First-principles data

| crystal | symmetry | system | observed | theory | remark | result |
|---|---|---|---|---|---|---|
| HfZrC2 | R-3m | +3.38% shear strain between [1-100] and [11-20] | - | DFT-PBEsol | - | ⟨dNN⟩ 2.291 Å; smallest first-neighbour distance of carbon 2.285 Å; maximum distance from C to its first-shell neighbors 2.353 Å |
| GaInPSb | P3m1 | keeping the InAlPSb lattice | - | DFT-PBE | - | lowest optical phonon frequency at Γ (imaginary shown as negative) 44.32 cm^-1 |
| WHfCAl | R3m | - | - | DFT-PBE | - | lowest optical phonon frequency at Γ (imaginary shown as negative) 122.2 cm^-1 |
| Ti3NbO8 | C222 | +4.5% shear, axes [100] and [010] | - | DFT-PBE | - | ⟨dNN⟩ 1.962 Å; smallest first-neighbour distance of titanium 1.937 Å; maximum distance from Ti to its first-shell neighbors 2.022 Å |
| Ti2CrN3 | Immm | - | - | DFT-PBE | - | maximum distance from N to its first-shell neighbors 2.153 Å |
| Sn2MoTaS8 | Pmm2 | - | - | DFT (LDA) | doubtful: it includes the strain energy of another functional's geometry | heat of formation -0.55 eV per atom |
| sodium tetrathiostannate | P-421c | uniaxial strain ∥ [110]: +1% | - | DFT-PBE | - | average strain perpendicular to the loading direction -0.176 % |
| AlBi2TiO6 | R-3 | +1.2% (0001) biaxial strain | - | PET-OMat-S (machine-learned potential) | - | energy difference ΔE with respect to the unstrained lattice 3.249 meV per atom; average in-plane stress (σxx + σyy)/2 (tensile > 0) 3.623 GPa |
| WCS | C2/m | 2.5 GPa | - | DFT (r2SCAN) | - | maximum distance from W to its first-shell neighbors 2.184 Å; volume change -1.044 % |
| Y2Sc4InN7 | R3m | - | - | DFT-PBE | - | me* 0.32 m0 |
| NbWS3Te | P3m1 | -1% biaxial strain in the (0001) plane | - | DFT (LDA) | - | density of states N(E) averaged over approximately EF ± 0.2 eV 0.578 states/eV per atom |
| wurtzite indium(III) nitride | - | -1.5% (10-10) biaxial strain | InN (F-43m): highest zone-centre phonon = 457 cm⁻¹ (film, Raman scattering) | GFN1-xTB (tight binding) | without LO-TO splitting | highest optical phonon frequency at Γ 439 cm^-1 |
| Sn2Ni3Sb2 | C2/m | - | - | DFT-PBE | - | mean atomic volume 18.7 A^3/atom |
| Sn4Cu4PdAu3 | Amm2 | - | - | DFT-PBE | - | density of states N(E) averaged over approximately EF ± 0.4 eV 0.299 states/eV per atom |
| TiAl2BaO6 | P4/mmm | keeping the BaAl2ZrO6 lattice | - | DFT (r2SCAN) | - | calculated min. direct gap 0.949 eV |
| ZrHfN2O | Cm | +3% (010) biaxial strain | - | DFT (r2SCAN) | - | mean atomic volume 12.5 A^3/atom |
| Co2OS | P3m1 | - | - | DFT-PBEsol | - | mean atomic volume 12.1 A^3/atom |
| silicon carbide | P3m1 | -1.2% (10-10) biaxial strain | - | GFN1-xTB (tight binding) | - | energy difference ΔE with respect to the unstrained lattice 4.692 meV per atom; average in-plane stress (σxx + σyy)/2 (tensile > 0) -5.623 GPa |
| Ni2CoFe | R-3m | - | - | DFT-PBEsol | - | heat of formation 0.01 eV per atom |
| GaPt2Sb | Pmn21 | - | - | PET-MAD-S 1.6 (machine-learned potential) | - | heat of formation -0.53 eV per atom |
| AlGaPSb | R3m | -0.75% (0001) biaxial strain | - | MACE-MPA-0 (machine-learned potential) | - | mean atomic volume 24.9 A^3/atom |
| tungsten digermanide | I4/mmm | - | - | r2SCAN+rVV10 | doubtful: it includes the strain energy of another functional's geometry | heat of formation 0.08 eV per atom |
| AlCuRu2 | Pmn21 | - | - | DFT (r2SCAN) | - | density of states N(E) averaged over approximately EF ± 0.2 eV 0.860 states/eV per atom |
| Ti3ZrO8 | C222 | uniaxial strain ∥ [001]: -3% | - | GFN1-xTB (tight binding) | doubtful | directionally averaged hole effective mass (harmonic mean) 3.670 m0 |